Crystal	Space group	System	Functional	Result	observed
SnZrSe2Te2	-	sheet, +2.4% biaxial strain in its plane	GGA-PBEsol	work function Φ 5.80 eV	-
Pt$_3$Fe$_2$	R-3m	-1% biaxial strain parallel to (0001)	DFT-LDA	strain along the (0001) plane normal 2.365 %	-
NaLiTaNbO6	R3	-	GGA-PBE	theoretical electronic band gap 3.19 eV	-
ordered Ge$_{0.25}$Si$_{0.75}$O$_2$	Immm	uniaxially strained by -3% along [010]	HSE	theoretical electronic band gap 6.07 eV	-
ordered Ga$_{0.5}$Al$_{0.5}$Sb	C2/m	+1% biaxial strain parallel to (001)	r²SCAN	mean in-plane stress (negative in compression) 1.299 GPa	-
La2NiSiO6	P4/mmm	-	GGA-PBE	V/N 11.2 Å³/atom	-
Ru$_2$CeSi$_2$	I4/mmm	-1% biaxial strain parallel to (100)	MACE-MPA-0 (machine-learned potential)	V/N 17.1 Å³/atom	unstrained Ru2CeSi2 (I4/mmm): volume = 17.15 Å³/atom (diffraction)
YSc3InN5	Cm	-	PET-OMat-S+D3(BJ) (machine-learned potential)	modulus of rigidity (Hill average) 121.4 GPa; Hill Young's modulus E$_H$ 298.4 GPa; Voigt-Reuss-Hill Poisson ratio ν$_{VRH}$ 0.229; polycrystalline longitudinal sound velocity 7.872 km/s; shear sound speed (polycrystalline) 4.665 km/s; Debye temperature Θ$_D$ from the average sound velocity 668.8 K	-